Crystal & Symmetry & expt. & Theory & Result \\
\hline
Se$_{3}$S$_{2}$ & Cc, monoclinic & - & r2SCAN+rVV10 and r2SCAN & C11 15.9 GPa; C12 6.1 GPa; C13 10.7 GPa; C22 7.2 GPa; C23 1.4 GPa; C33 22.1 GPa \\
ZrZnCa$_{2}$S$_{5}$ & Cmc2$_{1}$, orthorhombic & - & r2SCAN meta-GGA & C11 130 GPa; C12 26.0 GPa; C13 19.4 GPa; C22 99.6 GPa; C23 31.3 GPa; C33 47.6 GPa \\
NbMnLaSrO$_{6}$ & Pc, monoclinic & - & r2SCAN+U and HSE06 & C46 -0.2 GPa \\
GaRhTiMg & F$\bar{4}$3m, cubic & - & r2SCAN meta-GGA & C11 171 GPa; C12 129 GPa; C44 102 GPa \\
PbTl$_{3}$Cl$_{5}$ & P4$_{1}$, tetragonal & - & r2SCAN+rVV10 and r2SCAN & C11 32.9 GPa; C12 25.3 GPa; C13 19.6 GPa; C33 39.3 GPa; C44 9.3 GPa; C66 11.3 GPa \\
rhodium tetrafluoride & Fdd2, orthorhombic & - & PBEsol+U & C11 77.4 GPa; C12 49.8 GPa; C13 21.6 GPa; C22 87.2 GPa; C23 27.3 GPa; C33 30.0 GPa \\
InPS$_{4}$ & I$\bar{4}$, tetragonal & C11 = 43.68 GPa (Brillouin scattering), C12 = 9.02 GPa (Brillouin scattering), C13 = 23.8 GPa (Brillouin scattering), C33 = 40.7 GPa (Brillouin scattering), C44 = 22.8 GPa (Brillouin scattering), C66 = 13.6 GPa (Brillouin scattering) & r2SCAN meta-GGA & C11 38.0 GPa; C12 5.1 GPa; C13 20.5 GPa; C33 34.8 GPa; C44 20.2 GPa; C66 12.3 GPa \\
MgBa$_{2}$SbAs & Cmc2$_{1}$, orthorhombic & - & r2SCAN+rVV10 and r2SCAN & C44 19.5 GPa; C55 27.1 GPa; C66 24.7 GPa \\
lanthanum calcium borate & C2, monoclinic & - & r2SCAN meta-GGA & C11 217 GPa; C12 67.1 GPa; C13 70.5 GPa; C22 253 GPa; C23 53.5 GPa; C33 230 GPa \\
NbCu$_{3}$SeS$_{3}$ & R3m, rhombohedral & - & r2SCAN meta-GGA & C11 74.2 GPa; C12 21.1 GPa; C13 29.5 GPa; C33 72.3 GPa; C44 34.5 GPa; C14 8.8 GPa \\
Ti$_{6}$Ba$_{2}$O$_{11}$N$_{2}$ & Cm, monoclinic & - & r2SCAN meta-GGA & C44 87.4 GPa; C55 52.4 GPa; C66 84.4 GPa; C15 5.8 GPa; C25 2.7 GPa; C35 13.0 GPa \\
LiNbO3-type ZnTiO3 & R3c & - & r2SCAN meta-GGA & C11 342 GPa; C12 172 GPa; C13 123 GPa; C33 271 GPa; C44 69.3 GPa; C14 11.9 GPa \\
NbInMg$_{2}$O$_{6}$ & R3, rhombohedral & - & r2SCAN meta-GGA & C15 -5.6 GPa \\
melilite-type MnBa$_{2}$Ge$_{2}$O$_{7}$ & - & - & r2SCAN+U and HSE06 & C11 121 GPa; C12 66.8 GPa; C13 54.7 GPa; C33 114 GPa; C44 31.5 GPa; C66 35.9 GPa \\
MgAl2Te2Se2 & C2 & - & r2SCAN+rVV10 and r2SCAN & C44 29.4 GPa; C55 14.8 GPa; C66 27.9 GPa; C15 -2.4 GPa; C25 -0.6 GPa; C35 1.3 GPa \\
Cd$_{3}$HgSe$_{4}$ & Pmn2$_{1}$, orthorhombic & - & r2SCAN+rVV10 and r2SCAN & C44 11.5 GPa; C55 11.5 GPa; C66 12.4 GPa \\
RhBiS & P2$_{1}$3, cubic & - & r2SCAN meta-GGA & C11 232 GPa; C12 63.3 GPa; C44 57.7 GPa \\
sodium hexafluoroplatinate & P321, trigonal & - & r2SCAN meta-GGA & C11 54.0 GPa; C12 28.2 GPa; C13 29.2 GPa; C33 35.6 GPa; C44 16.4 GPa; C14 -0.3 GPa \\
tin(II) oxysulfate & P$\bar{4}$2$_{1}$c, tetragonal & - & r2SCAN meta-GGA & C11 30.5 GPa; C12 11.8 GPa; C13 18.6 GPa; C33 70.6 GPa; C44 16.6 GPa; C66 13.2 GPa \\
BiSb$_{3}$Te$_{6}$ & Cm, monoclinic & - & r2SCAN+rVV10 and r2SCAN & C44 30.1 GPa; C55 23.1 GPa; C66 18.4 GPa; C15 -3.4 GPa; C25 10.6 GPa; C35 -11.5 GPa \\
In$_{2}$TeSe & P$\bar{6}$m2, hexagonal & - & r2SCAN+rVV10 and r2SCAN & C11 63.0 GPa; C12 21.4 GPa; C13 11.8 GPa; C33 30.1 GPa; C44 9.9 GPa \\
tellurium dioxide & C2, monoclinic & - & r2SCAN meta-GGA & C46 3.5 GPa \\
half-Heusler TaFeSb & F-43m & - & r2SCAN meta-GGA & C11 360 GPa; C12 105 GPa; C44 83.5 GPa \\
Bi$_{2}$Te$_{2}$S & R3m, rhombohedral & - & r2SCAN+rVV10 and r2SCAN & C11 76.9 GPa; C12 24.3 GPa; C13 20.3 GPa; C33 34.9 GPa; C44 19.8 GPa; C14 -10.2 GPa \\
CuSeO$_{3}$·2H$_{2}$O & P2$_{1}$2$_{1}$2$_{1}$, orthorhombic & - & r2SCAN and HSE06 & C11 65.1 GPa; C12 47.5 GPa; C13 41.8 GPa; C22 81.7 GPa; C23 35.3 GPa; C33 53.2 GPa \\
MnCo$_{3}$Te$_{4}$ & P$\bar{4}$3m, cubic & - & r2SCAN+U and PBEsol+U & C11 43.4 GPa; C12 18.1 GPa; C44 19.6 GPa \\
HgAg$_{2}$SiSe$_{2}$S$_{2}$ & Fmm2, orthorhombic & - & r2SCAN meta-GGA & C44 14.6 GPa; C55 21.3 GPa; C66 9.8 GPa \\
zinc chloroborate & R3c, rhombohedral & - & r2SCAN meta-GGA & C11 298 GPa; C12 97.3 GPa; C13 82.1 GPa; C33 252 GPa; C44 94.3 GPa; C14 -10.9 GPa \\
BeCdSe$_{2}$ & Cm, monoclinic & - & r2SCAN meta-GGA & C44 31.8 GPa; C55 31.0 GPa; C66 21.0 GPa; C15 1.8 GPa; C25 6.4 GPa; C35 -10.2 GPa \\
ZnNa$_{6}$S$_{4}$ & P6$_{3}$mc, hexagonal & - & r2SCAN meta-GGA & C11 59.4 GPa; C12 29.6 GPa; C13 20.3 GPa; C33 53.0 GPa; C44 16.2 GPa \\
InGa2As3 & Cc & - & r2SCAN+rVV10 and r2SCAN & C44 35.6 GPa; C55 34.9 GPa; C66 43.5 GPa; C15 11.9 GPa; C25 -11.5 GPa; C35 0.2 GPa \\
AgMgInSe3 & Cm & - & r2SCAN+rVV10 and r2SCAN & C46 -5.1 GPa \\